DFT results

According to r2SCAN+D3(BJ), NbPtSSe3 [P3m1] has a volume of 21.5 Å³ per atom.

At the vdW-DF3-opt1 level, C4F12O5Sb2 [C2/c] (at 4 GPa) shows a volume of 11.5 Å³ per atom. Experimentally, C4F12O5Sb2 (C2/c) at ambient pressure has a volume of 14.76 Å³/atom (diffraction).

According to EAM (force field), intermetallic AgPt7 [R-3m] (at 7.5 GPa) has a volume of 14.7 Å³ per atom.

At the GGA-PBEsol level, the palladium indium fluoride PdInF6 [P2_1/c] shows a volume of 14.2 Å³ per atom.

According to CHGNet 0.3.0 (machine-learned potential), CoGe2 [Cmce] (+2% uniaxial strain along [100]) has a volume of 14.7 Å³ per atom.

At the r2SCAN+D3(BJ) level, C7H5IO2 [P2_1] (at 4.5 GPa) shows a volume of 9.7 Å³ per atom. When C7H5IO2 (P21) at ambient pressure is measured, the volume is 11.98 Å³/atom (153 K, diffraction).

At the HSE06 level, ZrGa3 [I4/mmm] shows a volume of 17.3 Å³ per atom. In the lab, it shows a volume of 17.21 Å³/atom (diffraction).

According to PET-MAD-S 1.6 (machine-learned potential), CsPbBr3 [P4/mbm] (-1% uniaxial strain along [100]) has a volume of 40.5 Å³ per atom. In the lab, unstrained CsPbBr3 (Pnma) shows a volume of 39.83 Å³/atom (diffraction).

At the r²SCAN level, NaLiV2Se3S [C2/m] (-1.5% biaxial strain parallel to (001)) shows a volume of 16.9 Å³ per atom.

According to r²SCAN, Be2Hg6S5Se3 [P3m1] has a volume of 24.2 Å³ per atom.

According to HSE06, the vanadium cobalt nickel silicide V4CoNi3Si4 [Pmm2] (at 6 GPa) has a volume of 12.8 Å³ per atom.

According to PET-OMat-S (machine-learned potential), intermetallic Mn2Fe3Co2Pt [C2/m] ([001] axis strained uniaxially by +3.6%) has a volume of 12.7 Å³ per atom.

According to MACE-MPA-0 (machine-learned potential), intermetallic Fe4Co5 [I4/mmm] has a volume of 11.6 Å³ per atom.

According to GGA-PBEsol, zirconium silicon selenide [P4/nmm] has a volume of 18.0 Å³ per atom. When ZrSiSe (P4/nmm) is measured, the volume is 18.30 Å³/atom (diffraction).

According to GGA-PBEsol, intermetallic BaAg4Sn [F-43m] has a volume of 21.6 Å³ per atom.

At the SevenNet-0 (machine-learned potential) level, Ta4CdC2As [P-6m2] shows a volume of 15.3 Å³ per atom.

At the vdW-DF2 level, CdTe [P63/mmc] (at 4 GPa) shows a volume of 34.5 Å³ per atom. Experiment gives CdTe (F-43m) at ambient pressure a volume of 34.01 Å³/atom (diffraction).

At the MEAM (force field) level, intermetallic Fe4Co3 [I4/mmm] shows a volume of 11.7 Å³ per atom.

According to GGA-PBEsol, RbKNaAgF6 [F-43m] has a volume of 15.8 Å³ per atom.

According to HSE06, intermetallic TaIr3 [Pmmn] has a volume of 14.7 Å³ per atom. Experimentally, TaIr3 (Pm-3m) has a volume of 14.67 Å³/atom (diffraction).

At the r2SCAN+rVV10 level, double perovskite Cs2NaYbCl6 shows a volume of 29.3 Å³ per atom.

At the HSE06 level, the sodium lanthanum indium iodide NaLaIn2I6 [R3] ([0001] axis strained uniaxially by -4.5%) shows a volume of 45.5 Å³ per atom.

At the r²SCAN level, the vanadium tungsten oxide VW3O8 [Immm] ([001] axis strained uniaxially by -3.6%) shows a volume of 10.8 Å³ per atom.

According to PET-MAD-S 1.6 (machine-learned potential), Ca2AlNS2 [Cmc2_1] has a volume of 21.2 Å³ per atom.

At the GGA-PBEsol level, the cesium palladium mercury bromide Cs2PdHgBr6 [I4/mmm] shows a volume of 32.8 Å³ per atom.

According to GGA-PBEsol, ScTi2Fe3 [P4/mmm] has a volume of 13.0 Å³ per atom.

At the optB88-vdW level, intermetallic Mg2Y3 [P4/mmm] shows a volume of 27.9 Å³ per atom.

According to PET-OMat-S (machine-learned potential), wolframite-type nickel tungstate ([010] axis strained uniaxially by +3%) has a volume of 11.3 Å³ per atom. In experiments on unstrained NiWO4 (P2/c), the volume is 10.65 Å³/atom (diffraction).

At the HSE06 level, chalcopyrite ZnGeP2 [I-42d] (-0.5% biaxial strain in the (110) plane) shows a volume of 19.9 Å³ per atom. In the lab, unstrained ZnGeP2 (I-42d) shows a volume of 20.05 Å³/atom (diffraction).

According to rev-vdW-DF2, the niobium platinum selenide NbPt2Se6 [C2/m] has a volume of 22.3 Å³ per atom.

According to r2SCAN+D3(BJ), C6H10O3 [P3_2] (at 4 GPa) has a volume of 7.0 Å³ per atom. As measured, C6H10O3 (P32) at ambient pressure has a volume of 8.81 Å³/atom (180 K, diffraction).

At the LDA level, intermetallic TiPdAl [P6_3/mmc] shows a volume of 14.6 Å³ per atom.